{"formula": "Y-Fe-Co compound YFe₇Co₅", "sg": "Imm2, No. 44", "xc": "r2SCAN meta-GGA", "V/N [Å³/atom]": 12.8}
{"formula": "Cu₅SnP (copper tin phosphide)", "sg": "P4/mmm, No. 123", "xc": "r2SCAN meta-GGA", "V/N [Å³/atom]": 13.8}
{"formula": "LiTl3Mo2O8", "sg": "P63mc", "xc": "r2SCAN meta-GGA", "V/N [Å³/atom]": 17.6, "expt.": "volume = 17.64 Å³/atom (298 K, diffraction)"}
{"formula": "LaCuCmO4", "sg": "I4mm", "xc": "r2SCAN meta-GGA", "V/N [Å³/atom]": 13.8}
{"formula": "Cl₂OTc", "sg": "Immm, No. 71", "xc": "r2SCAN+rVV10", "V/N [Å³/atom]": 18.6}
{"formula": "Li₂CdSb (lithium cadmium antimonide)", "sg": "Fm-3m, No. 225", "xc": "r2SCAN meta-GGA", "V/N [Å³/atom]": 19.4}
{"formula": "At₆GdK₃", "sg": "C2, No. 5", "xc": "r2SCAN+rVV10", "V/N [Å³/atom]": 49.0}
{"formula": "Y₄RhSe₂ (yttrium rhodium selenide)", "sg": "Cmcm, No. 63", "xc": "r2SCAN+rVV10", "V/N [Å³/atom]": 25.2}
{"formula": "SmSeCl", "sg": "Pmmn", "xc": "r2SCAN+rVV10", "V/N [Å³/atom]": 29.9}
{"formula": "Ta₃VS₆ (tantalum vanadium sulfide)", "sg": "P6₃22, No. 182", "xc": "r2SCAN meta-GGA", "V/N [Å³/atom]": 17.6}
{"formula": "Pd12SiBi3", "sg": "P4/mmm", "xc": "r2SCAN meta-GGA", "V/N [Å³/atom]": 16.5}
{"formula": "Sr-Pt-Ag-Sn compound Sr₂PtAgSn₂", "sg": "Pmc2₁, No. 26", "xc": "r2SCAN meta-GGA", "V/N [Å³/atom]": 25.7}
{"formula": "C₂O₆PrRb", "sg": "C2/c, No. 15", "xc": "r2SCAN meta-GGA", "V/N [Å³/atom]": 14.7}
{"formula": "La-Rh-Zn compound La₂RhZn₃", "sg": "Pmm2, No. 25", "xc": "r2SCAN meta-GGA", "V/N [Å³/atom]": 22.5}
{"formula": "Rb2Pu3AsO12", "sg": "P-1", "xc": "r2SCAN+U", "V/N [Å³/atom]": 17.3}
{"formula": "Sc-Mg-Pt compound ScMg₂Pt₉", "sg": "P4/mmm, No. 123", "xc": "r2SCAN meta-GGA", "V/N [Å³/atom]": 15.3}
{"formula": "CdZrI₆ (cadmium zirconium iodide)", "sg": "P-31m, No. 162", "xc": "r2SCAN+rVV10", "V/N [Å³/atom]": 39.5}
{"formula": "(H₃O)₂C₂O₂N₈", "sg": "C2/m, No. 12", "xc": "r2SCAN+rVV10", "V/N [Å³/atom]": 8.6, "expt.": "volume = 9.45 Å³/atom (173 K, diffraction)"}
{"formula": "Ir-Pt compound IrPt", "sg": "P4/nmm, No. 129", "xc": "r2SCAN meta-GGA", "V/N [Å³/atom]": 14.8}
{"formula": "In-Sn-Bi compound In₃SnBi", "sg": "P2₁/m, No. 11", "xc": "r2SCAN+rVV10", "V/N [Å³/atom]": 27.6}
{"formula": "Ge₂Li₂O₅", "sg": "Ccc2, No. 37", "xc": "r2SCAN meta-GGA", "V/N [Å³/atom]": 12.5}
{"formula": "ClO₆PaTe", "sg": "Imma, No. 74", "xc": "r2SCAN meta-GGA", "V/N [Å³/atom]": 18.2}
{"formula": "Ba8Ag2Au3", "sg": "Cmmm", "xc": "r2SCAN meta-GGA", "V/N [Å³/atom]": 40.2}
{"formula": "ordered Mg₀.₅Cd₀.₅Br₂", "sg": "R-3m, No. 166", "xc": "r2SCAN+rVV10", "V/N [Å³/atom]": 27.7}